With DFT-LDA, we obtain for Ir3Co4 in Immm a density of states within about 0.2 eV of the Fermi level of 1.465 states/eV per atom, a spin polarisation near the Fermi level of 2.77 % and a largest spin moment on one atom of 0.777 μB.

With TM, we obtain for K2LaReN4 in I-4 a calculated band gap of 1.9 eV.

Calculations on Ga4NP3 in P3m1 with r2SCAN meta-GGA yield a volume of 18 Å³/atom.

With MACE-MPA-0 (machine-learned potential), we obtain for Lu3NbO7 in Pnma a volume of 13 Å³/atom.

With MACE-MPA-0 (machine-learned potential), we obtain for NiAu5 in P2/m a volume of 17 Å³/atom.

In experiments on IrSn2 (Fm-3m), the volume is 21.22 Å³/atom (diffraction). Calculations on IrSn2 in Fm-3m with DFT (PBEsol) yield a volume of 21 Å³/atom.

With r2SCAN meta-GGA, we obtain for Ca2ZnSeO6 in R-3 a calculated band gap of 2.0 eV.

With r²SCAN+D3(BJ), we obtain for C4H10N2S4 in P21/c (shear strain of +1.5% between the [010] and [001] directions) an electron effective mass of 1.31 m_e.

Calculations on Hg3Zn2STe4 in R3m with r²SCAN+rVV10 yield a volume of 30 Å³/atom.

Calculations on Sn3ZrS3Se5 in Cm with rev-vdW-DF2 yield a formation energy of -0.6 eV/atom.

Calculations on ScCu2Zn in Fm-3m with mBEEF yield a density of states within about 0.2 eV of the Fermi level of 0.572 states/eV per atom and a mean Fermi velocity of 5.393 10⁵ m/s.

Calculations on NaBaP in F-43m with HSE06 hybrid DFT yield a calculated smallest direct gap of 2.366 eV and a median energy of the optical transitions of 4.516 eV.

With HLE17, we obtain for Hf2RuNiBi2 in I-42d (remark: doubtful: the gap is so narrow that the bands may be inverted) an electron effective mass of 0.53 m_e.

With DFT (PBEsol), we obtain for LiZrPdIn in P4/nmm a formation energy of -0.4 eV/atom.

Experiment gives MnAu4 (ordered tetragonal, I4/m) a density of 16.7 g/cm³. With DFT (PBEsol), we obtain for MnAu4 in C2/m (remark: not the ground state) a density of 17.03 g/cm³, a mean distance to the nearest neighbour of 2.813 Å, a lattice constant a of 9.075 Å, a lattice constant b of 3.964 Å, a lattice constant c of 6.433 Å and a β of the conventional cell of 134.8 °.

Calculations on Y3Cr5O12 in Ia-3d with HSE06 hybrid DFT yield a calculated band gap of 2.3 eV.

Calculations on YGaCO in P63mc with AM05 yield a volume of 13 Å³/atom.

With r2SCAN meta-GGA, we obtain for Fe5Co2Pt in R3m ((0001) plane strained biaxially by +1.5%) a volume of 12 Å³/atom.

With r2SCAN meta-GGA, we obtain for ZnTiGeO5 in C2/c a calculated smallest direct gap of 3.268 eV.

Experimentally, CoTa2O6 (P42/mnm) has a = 4.73, c = 9.16 Å (trirutile). With r2SCAN meta-GGA, we obtain for CoTa2O6 in P42/mnm a density of 8.328 g/cm³, a mean distance to the nearest neighbour of 1.993 Å, a lattice constant a of 4.749 Å, a lattice constant c of 9.137 Å and a mean distance from the Co site to its 6 nearest neighbours of 2.100 Å.

With r2SCAN meta-GGA, we obtain for SnIn2Se4 in R-3m a density of states within about 0.2 eV of the Fermi level of 0.072 states/eV per atom.

With r2SCAN meta-GGA, we obtain for ScTlS2O8 in P-3m1 (remark: doubtful) a hole mass (harmonic mean over directions) of 3.072 m_e.

With MVS, we obtain for TiTlBr6 in R-3 a density of states within about 0.2 eV of the Fermi level of 0.396 states/eV per atom.

Calculations on Pt5O8 in F-43m with HSE06 hybrid DFT yield a calculated smallest direct gap of 0.871 eV.